Computed values

According to HSE06, B1 S3 Tb1 (Pna2₁, no. 33) (remark: 4f levels left out) has a calculated band-gap energy of 3.30 eV. At the HSE06 level, Hf2TiSiO8 (I-4) shows a calculated band-gap energy of 4.94 eV. According to HSE06, Ca2ScAsO6 (C2/m) has a calculated band-gap energy of 5.12 eV. At the G0W0 with spin-orbit coupling level, hexagonal rubidium hexafluorogermanate (P6₃mc, no. 186) shows a calculated band-gap energy of 11.46 eV. According to rev-vdW-DF2, I2 Lu2 Si1 (R3̄m, no. 166) has a calculated band-gap energy of 0.00 eV. According to r2SCAN, silver(I) perrhenate (AgReO₄) (P3₁21, no. 152) has a calculated band-gap energy of 2.70 eV. At the HSE06 level, titanite (calcium titanosilicate) (C2/c, no. 15) shows a calculated band-gap energy of 4.72 eV. According to HSE06, vanadium dioxide fluoride (VO₂F) (P1, no. 1) has a calculated band-gap energy of 3.17 eV. At the HSE06 level, Cl2 O5 W2 (C2/m, no. 12) shows a calculated band-gap energy of 3.22 eV. According to HSE06, Li4 Mn1 O8 V1 (F4̄3m, no. 216) has a calculated band-gap energy of 1.85 eV. At the r2SCAN level, Ca1 Mg4 Pd1 (Cmcm, no. 63) shows a calculated band-gap energy of 0.00 eV. At the HSE06 level, Ag1 Cs1 O1 (I4/mmm, no. 139) shows a calculated band-gap energy of 2.75 eV. At the r²SCAN+rVV10 level, Ag3 Ga1 I4 (Pm3̄m, no. 221) shows a calculated band-gap energy of 0.00 eV. According to HSE06, Bi(IO3)2Cl (P3) has a calculated band-gap energy of 3.96 eV. According to r2SCAN, ThAu2Si2 (I4/mmm) has a calculated band-gap energy of 0.00 eV. At the HSE06 level, As1 S1 Y1 (Pnma, no. 62) shows a calculated band-gap energy of 0.00 eV. According to HSE06, AgRh(CO3)2 (R-3) has a calculated band-gap energy of 3.51 eV. At the r²SCAN+rVV10 level, sodium trifluoroberyllate (NaBeF₃) (Cc, no. 9) shows a calculated band-gap energy of 7.37 eV. According to r²SCAN+rVV10, RaBaNH (R-3m) has a calculated band-gap energy of 1.20 eV. According to r2SCAN, Be3 Nb1 Si3 Zr3 (Amm2, no. 38) has a calculated band-gap energy of 0.00 eV. According to HSE06, Ge3 Na1 P3 (Pmc2₁, no. 26) has a calculated band-gap energy of 1.76 eV. Measurements on it find an optical gap of 2.06 eV (at an unstated temperature, by diffuse reflectance). According to PBEsol, Bi1 Pb1 Rh3 S2 (R3̄m, no. 166) has a calculated band-gap energy of 0.00 eV. At the HSE06 level, Zn2AlSbSe2 (Imm2) shows a calculated band-gap energy of 1.72 eV. According to HSE06, rubidium dititanate (Rb₂Ti₂O₅) (C2/m, no. 12) has a calculated band-gap energy of 5.26 eV. At the r²SCAN+rVV10 level, BaP3 (P21/c) shows a calculated band-gap energy of 1.59 eV. According to HSE06, La4Hf3O12 (R-3) has a calculated band-gap energy of 5.92 eV. According to HSE06, Ca2 Cd1 Sb2 (Cmc2₁, no. 36) has a calculated band-gap energy of 0.74 eV. At the G0W0 with spin-orbit coupling level, Au1 K1 S1 (Cmcm, no. 63) shows a calculated band-gap energy of 3.49 eV. At the HSE06 with spin-orbit coupling level, RbAuP (C2/m) shows a calculated band-gap energy of 0.88 eV. At the DD-r²SCANH with spin-orbit coupling level, Pb5Bi2O4F8 (Imm2) shows a calculated band-gap energy of 2.97 eV. At the HSE06 level, Ba1 Ra1 S2 (R3̄m, no. 166) shows a calculated band-gap energy of 3.22 eV. According to r2SCAN, P2 V1 W1 (P3̄m1, no. 164) has a calculated band-gap energy of 0.00 eV.